Computed values

compound & space group & system & theory & result & experiment \\
\hline
In11AuSi12Se36 & C2, No. 5 & - & HSE06+D3 & calculated fundamental gap including spin–orbit effects 0.94 eV; mass density 5.45 g/cm^3; energy above the lowest-energy combination of other phases 21 meV per atom & - \\
V2NaO5 & C2/m, No. 12 & - & harmonic phonons (r²SCAN, with PBEsol+U's Born charges) & r2SCAN frequency of the lowest optical mode at Γ (negative values denote imaginary frequencies) -31 cm^-1; r2SCAN frequency of the highest-lying Γ phonon before the LO-TO correction 1036 cm^-1; r2SCAN minimum phonon frequency ω_min over cell-doubling modes (< 0 if imaginary) -57 cm^-1; largest imaginary phonon frequency (r2SCAN, given as negative, 0 if none) -57 cm^-1; maximum phonon frequency (r2SCAN) 1055 cm^-1 & V2NaO5 (Pmmn): highest zone-centre phonon 969 cm⁻¹ (Raman scattering) \\
Al3PtBa & I4mm, No. 107 & (110) surface & r2SCAN meta-GGA & surface energy γ 0.9 J/m2 & - \\
YLa3O6 & Ia-3, No. 206 & - & HSE06 hybrid DFT & heat of formation -3.6 eV atom⁻¹ & - \\
Co3Se4 & P-3m1, No. 164 & - & r²SCAN+rVV10 & magnetization M 0.0 μB/atom & - \\
Al3Ba & Cmcm, No. 63 & (100) surface & r2SCAN meta-GGA & surface energy γ 0.8 J/m2 & - \\
Os3Ru2V & P-62m, No. 189 & - & r2SCAN meta-GGA & bulk modulus 357 GPa & - \\
Cu3Mg2Si & P63/mmc, No. 194 & (20-21) surface & r2SCAN meta-GGA & surface energy γ 1.5 J/m2 & - \\
Zr8O3N2 & C2/m, No. 12 & - & r2SCAN meta-GGA & mass density 6.93 g/cm^3; energy above the lowest-energy combination of other phases 56 meV per atom; cohesive energy (E_coh) 6.83 eV atom⁻¹; electronic density of states at the Fermi level N(EF) 0.30 per eV per atom & - \\
Sn6In4Zn2Ba7Br2 & R-3m, No. 166 & - & r²SCAN+rVV10 & bulk modulus 34 GPa & - \\
Hf7SnO15 & P21 & - & r2SCAN meta-GGA & percentage of total facet area from the dominant form in the equilibrium morphology 74 %; flatness of the Wulff construction 5.33 & - \\
DyCsTe2 & R-3m, No. 166 & (10-11) surface & r2SCAN meta-GGA & surface energy γ 0.3 J/m2 & - \\
Ti4CrN5 & C2/m, No. 12 & - & r2SCAN meta-GGA & magnetization M 0.0 μB/atom & - \\
NbTaLaCsO7 & Pc, No. 7 & - & r2SCAN meta-GGA & calculated smallest direct band-gap energy Eg,dir 2.57 eV & - \\
Pd7Se4 & P21212, No. 18 & - & r2SCAN meta-GGA & heat of formation -0.3 eV atom⁻¹ & - \\
Ac4O5Te & P-3m1, No. 164 & - & the study of doping limits (r²SCAN, against HSE06's band edges) & p-type Fermi-level pinning energy above the valence-band maximum -0.31 eV; n-type doping limit below the CBM -0.54 eV & - \\